First-principles data

We ran r²SCAN+U, harmonic on V2O(PO4)2F2 (space group I4mm) and found that its lowest optical phonon at Γ (negative if imaginary) by r2SCAN+U is 35 cm⁻¹, its highest phonon at Γ without the LO shift by r2SCAN+U is 1146 cm⁻¹, its lowest phonon among the waves that double the cell (negative if imaginary) by r2SCAN+U is 34 cm⁻¹, its most imaginary phonon (negative, or 0 if there is none) by r2SCAN+U is 0 cm⁻¹, its top of the phonon spectrum by r2SCAN+U is 1193 cm⁻¹ and its mean phonon frequency by r2SCAN+U is 477 cm⁻¹.
When MoO (space group P42/mmc) is calculated with harmonic phonons (r²SCAN+U, with PBE+U's Born charges), the lowest optical phonon at Γ (negative if imaginary) by r2SCAN+U is 110 cm⁻¹, the highest phonon at Γ without the LO shift by r2SCAN+U is 624 cm⁻¹, the lowest phonon among the waves that double the cell (negative if imaginary) by r2SCAN+U is 44 cm⁻¹, the most imaginary phonon (negative, or 0 if there is none) by r2SCAN+U is 0 cm⁻¹, the top of the phonon spectrum by r2SCAN+U is 649 cm⁻¹ and the mean phonon frequency by r2SCAN+U is 304 cm⁻¹.
When CaCoO2 (space group Fd-3m) is calculated with harmonic phonons (r²SCAN+U, with PBE+U's Born charges), the lowest optical phonon at Γ (negative if imaginary) by r2SCAN+U is 137 cm⁻¹, the highest phonon at Γ without the LO shift by r2SCAN+U is 518 cm⁻¹, the lowest phonon among the waves that double the cell (negative if imaginary) by r2SCAN+U is 106 cm⁻¹, the most imaginary phonon (negative, or 0 if there is none) by r2SCAN+U is 0 cm⁻¹, the top of the phonon spectrum by r2SCAN+U is 569 cm⁻¹ and the mean phonon frequency by r2SCAN+U is 299 cm⁻¹.
When CoAl2O4 (space group Fd-3m) is calculated with harmonic phonons (r²SCAN+U, with PBE+U's Born charges), the lowest optical phonon at Γ (negative if imaginary) by r2SCAN+U is 205 cm⁻¹, the highest phonon at Γ without the LO shift by r2SCAN+U is 785 cm⁻¹, the lowest phonon among the waves that double the cell (negative if imaginary) by r2SCAN+U is 120 cm⁻¹, the most imaginary phonon (negative, or 0 if there is none) by r2SCAN+U is 0 cm⁻¹, the top of the phonon spectrum by r2SCAN+U is 814 cm⁻¹ and the mean phonon frequency by r2SCAN+U is 451 cm⁻¹. Measurements on CoAl2O4 (Fd-3m) find a highest zone-centre phonon of 755 cm⁻¹ (single crystal, Raman).
We ran r²SCAN+U, harmonic on Na2UF8 (space group I4/mmm) and found that its lowest optical phonon at Γ (negative if imaginary) by r2SCAN+U is -10 cm⁻¹, its highest phonon at Γ without the LO shift by r2SCAN+U is 578 cm⁻¹, its lowest phonon among the waves that double the cell (negative if imaginary) by r2SCAN+U is 28 cm⁻¹ and its top of the phonon spectrum by r2SCAN+U is 578 cm⁻¹.
When ThV2O7 (space group R-3m) is calculated with r²SCAN+U, harmonic, the lowest optical phonon at Γ (negative if imaginary) by r2SCAN+U is 20 cm⁻¹, the highest phonon at Γ without the LO shift by r2SCAN+U is 986 cm⁻¹, the lowest phonon among the waves that double the cell (negative if imaginary) by r2SCAN+U is -5 cm⁻¹ and the top of the phonon spectrum by r2SCAN+U is 1011 cm⁻¹.
When CaMoF6 (space group Fm-3m) is calculated with harmonic phonons (r²SCAN+U, with PBEsol+U's Born charges), the lowest optical phonon at Γ (negative if imaginary) by r2SCAN+U is -21 cm⁻¹, the highest phonon at Γ without the LO shift by r2SCAN+U is 652 cm⁻¹, the lowest phonon among the waves that double the cell (negative if imaginary) by r2SCAN+U is -19 cm⁻¹, the most imaginary phonon (negative, or 0 if there is none) by r2SCAN+U is -21 cm⁻¹ and the top of the phonon spectrum by r2SCAN+U is 660 cm⁻¹.
When AgUF6 (space group P42/m) is calculated with harmonic phonons (r²SCAN+U, with PBEsol+U's Born charges), the lowest optical phonon at Γ (negative if imaginary) by r2SCAN+U is 52 cm⁻¹, the highest phonon at Γ without the LO shift by r2SCAN+U is 562 cm⁻¹, the lowest phonon among the waves that double the cell (negative if imaginary) by r2SCAN+U is 16 cm⁻¹, the most imaginary phonon (negative, or 0 if there is none) by r2SCAN+U is 0 cm⁻¹, the top of the phonon spectrum by r2SCAN+U is 562 cm⁻¹ and the mean phonon frequency by r2SCAN+U is 226 cm⁻¹.